DFT results

| Formula | Space group | System | Method | Remark | Result | experimental value |
|---|---|---|---|---|---|---|
| barium iridium oxide (Ba7Ir2O13) | P-1, triclinic | - | r²SCAN | - | volume 17.7 Å³ per atom | - |
| tantalum gallium carbide (Ta3Ga2C2) | P63/mmc, hexagonal | - | r²SCAN | - | volume 14.2 Å³ per atom | - |
| Hg3Te2Br2 | I213 | - | r2SCAN+rVV10 | - | shear modulus 6 GPa; Young's modulus 17 GPa | - |
| iron scandium gallium oxide (Fe2Sc3Ga2O10) | R-3m, rhombohedral | - | r²SCAN | - | volume 11.2 Å³ per atom | - |
| Mg16TcAs7N24 | P1, triclinic | - | r2SCANh | the magnetic order is undecided | largest atomic moment 0.80 μB; magnetisation 0.04 T | - |
| yttrium tantalum aluminum carbide (Y2TaAlC2) | P63/mmc, hexagonal | - | r²SCAN | - | formation energy -0.51 eV per atom | - |
| scandium(III) oxide | R-3c, rhombohedral | - | HSE06 | - | volume 11.6 Å³ per atom | Sc2O3 (Ia-3): volume 11.80 Å³/atom (diffraction) |
| Ge3Sb2Se6 | C2/m | - | r2SCAN+D4 | - | volume 26.1 Å³ per atom | - |
| Zr2AlGeSi2 | Amm2, orthorhombic | (001) slab | r²SCAN | - | surface energy 1.75 J/m² | - |
| Zr-W-Mo-Re compound Zr4W3Mo3Re2 | P-6m2, hexagonal | - | r²SCAN | - | bulk modulus 222 GPa | - |
| calcium yttrium oxide (Ca9Y2O12) | C2/m, monoclinic | - | HSE06 | - | density 3.70 g/cm³ | - |
| silver nickel tin telluride (AgNi2SnTe2) | P63/mmc, hexagonal | - | r²SCAN | - | density 8.19 g/cm³; cohesive energy 3.49 eV/atom; states at Fermi level 0.379 per eV per atom | - |
| Pd7PtIn2Al2 | Pm | (100) surface | r2SCAN+rVV10 | - | surface energy 1.70 J/m² | - |
| CsNi3Ge3Si | R-3m, rhombohedral | treated as non-magnetic | r2SCAN+rVV10 | - | volume 18.9 Å³ per atom | - |
| Mg6AgGa3 | P21/m | (31-1) surface | r²SCAN | - | surface energy 0.69 J/m² | - |
| CaHfGe2Se6 | R3, rhombohedral | neutral vacancy on the selenium sublattice (V_Se), selenium chemical potential at its upper limit | HSE06+D3 | - | formation energy 2.16 eV | - |